We ran r²SCAN+rVV10 on ScCr2Ga in I4/mmm and found that its largest atomic magnetic moment is 3.56 μ_B, its magnetisation μ0M is 0.00 T and its ferromagnetic stabilization energy relative to the lowest competing magnetic order is -473.5 meV per magnetic atom.

We ran GW (G0W0@r²SCAN) on BiAlTe in R-3m (start: r²SCAN) and found that its calculated band gap is 0.76 eV.

We ran GW (G0W0@r²SCAN) on KMgAs in P4/nmm (start: r²SCAN) and found that its calculated band gap is 2.51 eV.

We ran HSE06+D3 on beryllium telluride in P4/nmm and found that its magnetization M is 0.00 Bohr magnetons per atom.

When 4H-gallium monoselenide is calculated with DFT-HSE06, the calculated Eg (direct) is 1.87 eV. Measurements on GaSe (P63mc) find a band gap of 3.5 eV (film, 1 layer, 77 K, scanning tunnelling spectroscopy).

We ran DFT-HSE06 on Pb2CdO2Cl2 in C2/m and found that its calculated Eg (direct) is 3.50 eV.

When BiNi3S2 in I4/mmm is calculated with DFT-r2SCAN, the atomic volume is 16.3 Å^3/atom.

When MoTc in Pm-3m is calculated with DFT-r2SCAN, the magnetization M is 0.00 Bohr magnetons per atom.

When PrRu2B2 in Fddd is calculated with PBEsol, quasi-harmonic to first order, the PBEsol coefficient of linear thermal expansion (CLTE) at 300 K, averaged over the three axes is 5.0 ppm/K, the DFT-PBEsol average linear TEC in the range 300–1000 K is 6.0 ppm/K and the thermodynamic Gruneisen parameter γth from PBEsol at T = 300 K is 1.19.

When Cs2PdTe2 in Immm is calculated with DFT-PBEsol, the frequency of the most intense Raman mode above 50 cm⁻¹ is 146 cm-1, the Raman scattering efficiency of the strongest peak above 50 cm⁻¹ is 1675.1 10⁻⁹ per cm and steradian, the total Raman dS/dΩ (non-LO modes with ω > 50 cm⁻¹) is 3247.5 10⁻⁹ per cm and steradian, the fraction of the total integrated Raman intensity in the strongest peak is 52 % and the highest Γ-point phonon frequency without LO–TO splitting is 200 cm-1.

When SrThAu2Ge2 in P-3m1 is calculated with DFT-PBEsol, the 300 K nanowire resistivity for a square cross section 8 nm on a side is 121.9 μΩ-cm.

When Na2Sb2B2O7 in P-3m1 is calculated with r²SCAN+rVV10, the atomic volume is 12.0 Å^3/atom.

When Nb2BAs in P63/mmc is calculated with DFT-PBEsol, the crystal density is 7.75 g/cc and the N(EF) is 0.31 per eV per atom.

When YPd2Cu3 in P6/mmm is calculated with DFT-PBE, the crystal density is 8.40 g/cc, the energy relative to competing phases is 12 meV/atom, the atomisation energy per atom is 4.15 eV per atom and the N(EF) is 0.33 per eV per atom.

We ran DFT-HSE06 on Li7O2BrCl2 in I4/mmm and found that its calculated Eg (direct) is 6.54 eV.

We ran HSE06+D3 on ordered TlI0.5Br0.5 in Fm-3m and found that its atomic volume is 33.0 Å^3/atom.

When Zr6MoSb2 in P-62m (wavelength: 633, thickness: 10) is calculated with DFT-PBEsol, the minimum ħω_p over polarizations is 1.84 eV, the plasma frequency anisotropy ωp,mid/ωp,max along the principal axes is 0.55, the reflectance (633 nm) is 55 %, the plasmonic FOM (−Re ε/Im ε) at 633 nm is 0.00, the CIELAB lightness is 79 and the a* is -2.

When Ra2SrBr6 in P-62m is calculated with r²SCAN+rVV10, the static relative permittivity is 9.1.

When Ca3Sc2Ti3O12 in P1 is calculated with DFT-r2SCAN, the static relative permittivity is 56.6.

When TeOF2 in Cmcm is calculated with DFT-r2SCAN, the heat of formation is -1.80 eV per atom.

When Tl3VO4 in P-3 is calculated with r²SCAN+rVV10, the atomic volume is 19.7 Å^3/atom.

We ran isotropic Eliashberg theory in PBEsol on RbBa2O in Cmme and found that its Tc (isotropic Migdal–Eliashberg) is 0.0 K.

When K3Na3(NO2)Br5 in P1 (compare: mixture) is calculated with RPBE, the RPBE band gap is 2.73 eV.

We ran DFT-r2SCAN on Zn3RuS8 in R-3 and found that its atomic volume is 16.8 Å^3/atom.